Computed values

With r2SCAN, we obtain for AgNa₂RbSO (space group #31) a mean clamped-ion dielectric constant of 3.414 and a direction-averaged n(0) of 1.848.

With r2SCAN0, we obtain for barium calcium cadmium selenide (BaCaCdSe₃) (space group #63) (at the lattice parameters of BaCaCdS₃) a calculated bandgap energy of 3.61 eV.

With PBEsol+D3, we obtain for LaFBr₂ (space group #194) an atomic volume of 25.4 Å3/atom.

Calculations on iron nickel phosphide (FeNiP) (space group #129) with SevenNet-l3i5 (machine-learned potential) (remark: without LO-TO splitting) yield a highest optical phonon frequency at Γ of 460 cm^-1.

With PBEsol, we obtain for ordered Si₀.₅Ge₀.₅ (space group #166) (biaxially strained by +1.5% in the (0001) plane) an atomic volume of 21.8 Å3/atom.

In experiments on SrHfO3 (orthorhombic perovskite, Pnma), the static permittivity is 26.2 (300 K, parallel-plate capacitance). Calculations on strontium hafnium oxide (SrHfO₃) (space group #63) with PBEsol yield a low-frequency dielectric constant of 41.6.

Calculations on intermetallic Ca₂GaSn (space group #123) with PET-OMat-S (machine-learned potential) yield a K0 of 36 GPa.

With PBEsol, we obtain for FeSnSi (space group I4/mmm) a K0 of 135 GPa.

With PBEsol, we obtain for yttrium gold telluride (YAuTe₂) (space group #166) a lowest zone-centre optic mode frequency (negative when imaginary) of 39.53 cm^-1.

Calculations on ordered Cd₀.₂₅Zn₀.₇₅Se (space group #160) (biaxially strained by +1.2% in the (112̄0) plane) with HSE06 yield a cell parameter a of 4.128 angstrom, a c lattice constant of 40.95 angstrom, a calculated density of 5.203 g/cm³, an average nearest-neighbor distance of 2.502 angstrom, a shortest Cd–neighbor distance in the first coordination shell of 2.612 angstrom and a longest center-to-vertex distance in the Cd coordination polyhedron of 2.667 angstrom.

Calculations on Rb2Mg2PSb (space group P4mm) with vdW-DF-C09 yield an atomic volume of 29.6 Å3/atom.

Calculations on Ru2Si3 (space group I4/mmm) with LDA yield a net spin moment of 0.00 μB per atom.